First-principles data

compound  space group  functional  remark  calculated min. direct gap [eV]  experiment
anti-Ruddlesden-Popper Sr₄Sb₂O  -  HSE06  -  1.69  -
KSc(CO₃)₂  R3̄m, no. 166  HSE06  -  5.11  -
RaI₂  Pnma, no. 62  HSE06  -  4.40  -
paratellurite (TeO₂)  -  HSE06  -  4.22  smallest direct gap 3.79 eV (alpha-TeO2 (paratellurite), powder, diffuse reflectance spectroscopy)
Mg₂HfO₄  Fd3̄m, no. 227  HSE06  -  6.29  -
SrZnB₂O₅  C2, no. 5  HSE06  -  6.05  -
EuInBS₄  Ama2, no. 40  r2SCAN+rVV10  -  0.41  -
CuZn2InSe4  I-42m  HSE06  -  1.44  -
Mn₂Ga₂Se₅  P3̄m1, no. 164  HSE06  -  1.02  -
KSbP2S6  P21  HSE06  -  3.17  optical gap 2.9 eV (give or take 0.1, at room temperature, by diffuse reflectance, on a powder)
Rb₂AgTmCl₆  Fm3̄m, no. 225  HSE06  4f levels left out  5.77  -
ordered Cs₀.₇₅Rb₀.₂₅I  Im3̄m, no. 229  HSE06  -  4.52  -
RbAgMnI₄  I4̄, no. 82  r2SCAN+U  -  3.06  -
BaCu2Te2  Pnma  HSE06  -  1.29  -
Rb3Fe4Cl12  R-3  r2SCAN+U+rVV10  -  1.61  -
alpha-BaCu₂Se₂  -  PBE  -  0.47  band gap 1.63 eV (diffuse reflectance)